Simulation summary

WMnRuAl in F4̄3m / DFT (LDA) / calculated band gap 0.00 eV
MgPb₂SnTe₄ in P2/m / DFT-r2SCAN (remark: doubtful) / conduction-band effective mass 0.23 m_e
CdZn₃Se₄ in P3m1, on the lattice of CdZn3S4 / DFT-HSE06 / calculated band gap 2.37 eV; vs experimental value: CdZn3Se4 (alloy, F-43m): band gap = 2.46 eV (film, 15 K, photoluminescence)
NaKS in P4/nmm / DFT-PBEsol (remark: doubtful) / hole effective mass (harmonic mean over directions) 1.705 m_e
Fe₂O₅ in C2/m, on the lattice of Ru2O5 / HSE03 / magnetic moment per atom 1.14 μ_B/atom
YHf2TaO8 in I-4m2, on the lattice of YGe2TaO8 / DFT-HSE06 / calculated band gap 5.07 eV
Ba₂P in Pnnm / DFT-HSE06 / lowest Γ-point phonon frequency excluding acoustic modes (imaginary reported as negative) 20.70 cm⁻¹
TaV₅Pd₄ in Cmmm / r2SCAN+SOC / average volume per atom 14.4 Å³/atom
La3SbBiAs in C2/c, at 1 GPa / DFT (LDA) / average volume per atom 31.3 Å³/atom
Mg₃Zn₄S₅Se₂ in R3m / rev-vdW-DF2 (remark: doubtful: it includes the strain energy of another functional's geometry) / formation energy -1.04 eV per atom
Cd₃AsBr₂Cl in Pm, on the lattice of Cd3SbBr2Cl / PET-OMAD-S (machine-learned potential) (remark: without LO-TO splitting) / highest optical phonon frequency at Γ 242 cm⁻¹
Zn₃AsCl₂I in Pm, on the lattice of Zn3PCl2I / DFT-PBEsol (remark: without LO-TO splitting) / highest optical phonon frequency at Γ 303 cm⁻¹
BaCaSeS in P1 / DFT-PBEsol / average volume per atom 28.4 Å³/atom
InGaScP₃ in P6₃mc / DFT-r2SCAN / ρ 3.701 g/cm^3 / mean nearest-neighbour distance 2.464 angstrom / cell parameter a 4.065 angstrom / c 20.21 angstrom / mean bond length between the Sc site and its 4 nearest neighbours 2.543 angstrom
ScGe₂SbSe₅ in P3m1 / DFT-HSE06 / calculated band gap 0.00 eV
V₂Mo in P3̄m1 / PET-MAD-S 1.6 (machine-learned potential) / arithmetic mean of the Voigt and Reuss shear moduli 57.35 GPa / VRH Young's modulus 154.5 GPa / elastic tensor component C11 231.4 GPa / elastic tensor component C12 120.4 GPa / elastic tensor component C13 142.7 GPa / elastic tensor component C33 243.5 GPa